Computed values

Within GGA-PBE, FePtCo6 intermetallic (P4/mmm, #123) is found to have an electronic density of states near the Fermi level (within about 0.2 eV) of 1.092 states/eV per atom, a spin polarization near the Fermi level of -68.20 % and a highest spin moment of any atom of 2.594 μB. Within MACE-MPA-0 (machine-learned potential), Ag2O6SiTe (R3, #146) ((0001) plane strained biaxially by +2.4%) is found to have a volume of 13.2 Å^3/atom. CsRbSn2Br6 (P4/mmm) was studied in LDA, where its volume equals 37.2 Å^3/atom. Within rSCAN, Ge2O8SiZr (Imm2, #44) (under 4 GPa) is found to have a direction-averaged hole mass m_h (harmonic mean) of 1.537 mₑ. Within GGA-PBE, aluminum orthoniobate (P-4m2, #115) is found to have a formation enthalpy of -2.65 eV/atom. Within PBE+D3(BJ), Mg2ZnCl6 (magnesium zinc chloride) (C2/m, #12) ((001) plane strained biaxially by -2%) is found to have a calculated energy gap of 4.79 eV. Cl3N3Pb2Zr2 (Pmm2, #25) was studied in PET-MAD-S 1.6 (machine-learned potential) (remark: doubtful: it relaxed to a cell whose proportions differ from the given one's by over 8%), where its lowest Γ-point phonon frequency excluding acoustic modes (imaginary reported as negative) equals -224.6 1/cm. GaAl2Sb3 (gallium aluminum antimonide) (I-4m2, #119) (+1% [001] uniaxial strain) was studied in PBE0, where its calculated energy gap equals 2.12 eV. Within GGA-PBEsol, B3AsSb2 (P3m1) is found to have a Voigt–Reuss–Hill shear modulus of 97.30 GPa, a Hill-averaged Young's modulus of 227.3 GPa, a c11 of 254.9 GPa, a c12 of 51.61 GPa and a c13 of 28.73 GPa. A 2D sheet of ordered GeS0.5Se0.5 was studied in rSCAN, where its IP equals 4.46 eV. Experimentally, TlInSe2 (I4/mcm) has a volume of 27.77 Å³/atom (diffraction). tetragonal TlInSe2 (I4/mcm) was studied in r²SCAN, where its volume equals 28.8 Å^3/atom. yttrium orthoscandate (P63/mmc, #194) was studied in GGA-PBEsol (remark: doubtful), where its direction-averaged hole mass m_h (harmonic mean) equals 1.362 mₑ. CuPt-ordered In0.5Ga0.5As ((0001) plane strained biaxially by +0.8%) was studied in GGA-PBE, where its E_strained − E_unstrained equals 1.127 meV per atom and its direction-averaged in-plane stress σ_ip (positive for tension) equals 0.898 GPa. Within GGA-PBE, MoAl2 (Fm-3m) is found to have a volume of 18.8 Å^3/atom. Within GGA-PBEsol, Sc2AlGaP4 (scandium aluminum gallium phosphide) (P3m1, #156) is found to have a volumetric mass density of 2.812 g/cm^3, a mean distance to the closest neighbouring atom of 2.412 Å, a lattice constant a of 3.987 Å, a c-axis length of 39.95 Å and an avg. NN distance at the P site (4 neighbors) of 2.462 Å. Sr2ZrSnO6 (strontium zirconium tin oxide) (P4/m, #83) ((001) plane strained biaxially by +2%) was studied in GGA-PBE, where its direction-averaged hole mass m_h (harmonic mean) equals 1.191 mₑ. Within GGA-PBEsol, Al3PAs2 (P3m1) (-2.4% biaxial strain in the (0001) plane) is found to have a lowest Γ-point phonon frequency excluding acoustic modes (imaginary reported as negative) of 62.16 1/cm and an ε_∞ (isotropic average) of 9.042. Within GGA-PBEsol, TlGaTe2 (I4/mcm) is found to have a bulk modulus B_0 of 29 GPa. Sr2TiHfO6 (strontium titanium hafnium oxide) (P4/mmm, #123) was studied in GGA-PBEsol, where its volumetric mass density equals 6.437 g/cm^3, its mean distance to the closest neighbouring atom equals 2.130 Å, its lattice constant a equals 4.015 Å, its c-axis length equals 7.962 Å and its avg. NN distance at the Hf site (6 neighbors) equals 2.028 Å. Within GGA-PBEsol, InGa2As3 (indium gallium arsenide) (Pm, #6) (Pm ordering, 50% unlike pairs) is found to have a volume of 24.5 Å^3/atom. Within GGA-PBE, praseodymium(III) nitride (Fm-3m, #225) is found to have a total DOS at the Fermi energy of 1.663 states/eV per atom, a mean Fermi speed of 0.731 10⁵ m/s, a spin polarization near the Fermi level of 90.07 %, a Voigt–Reuss–Hill shear modulus of 69.51 GPa, a Hill-averaged Young's modulus of 174.4 GPa and a c11 of 216.6 GPa. ScIn2AlO6 (R3) was studied in SevenNet-l3i5 (machine-learned potential), where its bulk modulus B_0 equals 169 GPa. Within GGA-PBEsol, In6GaP7 (indium gallium phosphide) (R3m, #160) is found to have a volumetric mass density of 4.697 g/cm^3, a mean distance to the closest neighbouring atom of 2.502 Å, a lattice constant a of 4.113 Å, a c-axis length of 70.61 Å and an avg. NN distance at the P site (4 neighbors) of 2.520 Å. ordered PtS0.5Se1.5 (Cm, #8) ((100) plane strained biaxially by -0.8%) was studied in PBE+D3(BJ) (remark: doubtful), where its electronic density of states near the Fermi level (within about 0.2 eV) equals 0.197 states/eV per atom.